Compound; Symmetry; System; Functional; Calculated energy band gap [eV]; observed
Co5PtCu; I4mm; +2.25% shear strain between [110] and [001]; BEEF-vdW; 0.00; -
KTaO3; Pm-3m; -1% biaxial strain in the (110) plane; DD-PBE0; 3.66; unstrained KTaO3 (Pm-3m): band gap 3.5 eV (powder, diffuse reflectance)
ScRuZn5; P4/mmm; +2.4% biaxial strain in the (001) plane; r²SCAN; 0.00; -
NbCrN; P4/nmm; +1.6% biaxial strain in the (100) plane, other dimensions held; PBEsol+DMFT; 0.00; -
TaW3Cu2; Cmmm; -3% uniaxial strain along [010]; HSE06; 0.00; -
Ca2Ni3PdGe2P2; C2; on the lattice of Ca2PdRh3Ge2P2; PBEsol; 0.00; -
Pd5PtSn8; P2/m; +3.6% shear strain between [001] and [010]; optB88-vdW; 0.00; -
AsSb; P63mc; -; HSE06+D3(BJ); 0.00; AsSb (R3m): band gap 0 eV (metallic, no gap)
HfCoGa2; Cmcm; +2% biaxial strain in the (100) plane; r²SCAN; 0.00; -
TiNAt; Pmmn; on the lattice of HfNAt; HSE06+D3(BJ); 0.25; -
LuScCu2O2Se2; P4mm; -4.5% uniaxial strain along [110], other dimensions held; RS-DDH; 2.17; -
ZrGeSiN4; Imma; -; HSE06; 1.59; -
Cd4HgZnSe6; P3m1; -; HSE06; 1.14; -
GdAgS2; R-3m; -; ωB97X; 7.29; -
Pb2Zn2SeTe3; Pmm2; -; r²SCAN; 0.00; -
TiCo4Si3; I4/mmm; at 9 GPa; PBEsol; 0.00; -